Hg₂ZnCd₃O₆ (C2/m), ordered, space group C2/m, 67% unlike pairs by r2SCAN meta-GGA -> lattice constant a 5.881 Å, unit-cell edge length b 10.38 Å, c 5.706 Å, density ρ 8.610 g/cm³, average nearest-neighbor distance 2.053 Å
In₂Au (Pnma), under biaxial strain of -1% in the (001) plane by r2SCAN meta-GGA -> lattice constant a 7.446 Å, unit-cell edge length b 4.132 Å, c 8.689 Å, density ρ 10.60 g/cm³, average nearest-neighbor distance 2.827 Å, minimum first-shell distance around Au 2.750 Å; vs experiment: unstrained In2Au (Fm-3m): density = 10.3 g/cm³
Au₂SrBa₃O (C2/m), uniaxially strained by +1% along [010] by r2SCAN meta-GGA -> lattice constant a 7.272 Å, unit-cell edge length b 17.07 Å, c 4.974 Å, density ρ 6.701 g/cm³, average nearest-neighbor distance 2.891 Å, minimum first-shell distance around Sr 2.487 Å
NpO₂F₂ (neptunyl(VI) fluoride) (R3̄m) by rVV10 -> lattice constant a 4.235 Å, c 14.88 Å, density ρ 6.620 g/cm³, average nearest-neighbor distance 2.043 Å, minimum first-shell distance around O 1.774 Å, longest O bond length in the first coordination shell 1.774 Å; vs experiment: a = 4.185, c = 15.79 Å, density = 6.41 g/cm³ (calculated from X-ray cell, X-ray diffraction)
stannite ZnCu₂SiTe₄ (I4̄2m), uniaxially strained by +3% along [110] by HSE06 hybrid DFT -> lattice constant a 6.079 Å, c 11.78 Å, density ρ 5.577 g/cm³, average nearest-neighbor distance 2.574 Å, minimum first-shell distance around Si 2.544 Å, longest Si bond length in the first coordination shell 2.554 Å; vs experiment: unstrained ZnCu2SiTe4 (stannite, I-42m): density = 5.77 g/cm³ (300 K, X-ray); unstrained ZnCu2SiTe4 (tetragonal, I-42m): a = 5.98, c = 11.78 Å
ordered Hf₀.₅Ti₀.₅Ga₂Al₃ (I4̄2m) by r2SCAN meta-GGA -> lattice constant a 5.629 Å, c 13.05 Å, density ρ 5.356 g/cm³, average nearest-neighbor distance 2.608 Å
S (sulphur) (P1̄), under 1.5 GPa pressure by r2SCAN+D3(BJ) -> lattice constant a 5.228 Å, unit-cell edge length b 9.424 Å, c 14.01 Å, density ρ 2.249 g/cm³, average nearest-neighbor distance 2.042 Å, minimum first-shell distance around S 2.039 Å; vs experiment: S (octahedral (orthorhombic), Fddd) at ambient pressure: density = 2.07 g/cm³ (273 K)
Al₄CuRu (C2/m), uniaxially strained by +3% along [100] by r2SCAN meta-GGA -> lattice constant a 9.153 Å, unit-cell edge length b 3.135 Å, c 6.216 Å, density ρ 5.413 g/cm³, average nearest-neighbor distance 2.572 Å, minimum first-shell distance around Cu 2.563 Å
Sn₈GePb₇ (P4̄) by r2SCAN meta-GGA -> lattice constant a 6.682 Å, c 13.38 Å, density ρ 6.870 g/cm³, average nearest-neighbor distance 2.849 Å, minimum first-shell distance around Pb 2.784 Å, longest Pb bond length in the first coordination shell 2.982 Å
C8H8O2S2 (P-1) by HSE06+D3 -> lattice constant a 4.004 Å, unit-cell edge length b 5.650 Å, c 9.524 Å, density ρ 1.569 g/cm³, average nearest-neighbor distance 1.204 Å; vs experiment: a = 4.032, b = 5.717, c = 9.626 Å (single crystal, 293 K, single-crystal X-ray diffraction, on the paper's own axes)
Fe₅Si (P3̄m1) by GGA-PBEsol -> lattice constant a 3.926 Å, c 4.810 Å, density ρ 7.948 g/cm³, average nearest-neighbor distance 2.402 Å, minimum first-shell distance around Fe 2.400 Å, longest Fe bond length in the first coordination shell 2.406 Å
ordered YGa₂Sc₀.₅Al₀.₅N₄ (Amm2), uniaxially strained by -3% along [001] by HSE06 hybrid DFT -> lattice constant a 6.904 Å, unit-cell edge length b 6.819 Å, c 8.825 Å, density ρ 5.121 g/cm³, average nearest-neighbor distance 1.982 Å, minimum first-shell distance around Sc 2.027 Å
Be3N2 (P63/mmc) by HSE06 hybrid DFT -> lattice constant a 2.830 Å, c 9.701 Å, density ρ 2.717 g/cm³, average nearest-neighbor distance 1.681 Å, minimum first-shell distance around N 1.634 Å, longest N bond length in the first coordination shell 1.801 Å; vs experiment: a = 2.841, c = 9.693 Å (hexagonal high-temperature form), density = 2.71 g/cm³ (β, hexagonal, theoretical (X-ray) density)
ordered Ag₂Cd₀.₅Hg₀.₅SnS₂Se₂ (P1), under 2 GPa pressure by HSE06 hybrid DFT -> lattice constant a 7.296 Å, unit-cell edge length b 7.328 Å, c 8.218 Å, density ρ 5.800 g/cm³, average nearest-neighbor distance 2.480 Å, minimum first-shell distance around Sn 2.403 Å
Ni6SiGe (R-3m) by r2SCAN meta-GGA -> lattice constant a 4.951 Å, c 24.24 Å, density ρ 8.766 g/cm³, average nearest-neighbor distance 2.448 Å, minimum first-shell distance around Ni 2.440 Å, longest Ni bond length in the first coordination shell 2.515 Å
SnNbTi₂ (Cmcm) by r2SCAN meta-GGA -> lattice constant a 6.240 Å, unit-cell edge length b 9.735 Å, c 4.744 Å, density ρ 7.084 g/cm³, average nearest-neighbor distance 2.779 Å
MoTa₂O₈ (Cmm2), under 5 GPa pressure by r2SCAN meta-GGA -> lattice constant a 3.763 Å, unit-cell edge length b 20.51 Å, c 3.863 Å, density ρ 6.528 g/cm³, average nearest-neighbor distance 1.873 Å, minimum first-shell distance around Mo 1.715 Å
GaHgGd (P6₃/mmc) by GGA-PBEsol -> lattice constant a 4.612 Å, c 7.133 Å, density ρ 10.81 g/cm³, average nearest-neighbor distance 2.844 Å, minimum first-shell distance around Ga 2.663 Å, longest Ga bond length in the first coordination shell 2.663 Å
Nb6GeSb (Pm-3) by r2SCAN meta-GGA -> lattice constant a 5.218 Å, density ρ 8.786 g/cm³, average nearest-neighbor distance 2.657 Å
MgCdCl2 (R-3m) by rVV10 -> lattice constant a 3.599 Å, c 29.80 Å, density ρ 3.094 g/cm³, average nearest-neighbor distance 2.771 Å, shortest interatomic distance involving Cd 3.566 Å
ordered ScHf₀.₅Ti₀.₅RuCo (P4mm) by r2SCAN meta-GGA -> lattice constant a 3.145 Å, c 12.58 Å, density ρ 8.490 g/cm³, average nearest-neighbor distance 2.697 Å, minimum first-shell distance around Ti 2.641 Å, longest Ti bond length in the first coordination shell 2.646 Å
Ga2Al3BAs6 (Cm), +2.4% biaxial strain in the (010) plane by r2SCAN meta-GGA -> lattice constant a 20.80 Å, unit-cell edge length b 3.864 Å, c 6.965 Å, density ρ 4.276 g/cm³, average nearest-neighbor distance 2.358 Å, minimum first-shell distance around As 2.161 Å
Bi₃SbO₂S₄ (Cm), under 6 GPa pressure by r2SCAN meta-GGA -> lattice constant a 10.59 Å, unit-cell edge length b 3.817 Å, c 10.57 Å, density ρ 7.455 g/cm³, average nearest-neighbor distance 2.403 Å, minimum first-shell distance around O 2.193 Å
RuCoNi2 (Imm2), +0.75% uniaxial strain along [001] by GGA-PBEsol -> lattice constant a 2.509 Å, unit-cell edge length b 8.160 Å, c 4.413 Å, density ρ 10.20 g/cm³, average nearest-neighbor distance 2.496 Å, minimum first-shell distance around Co 2.494 Å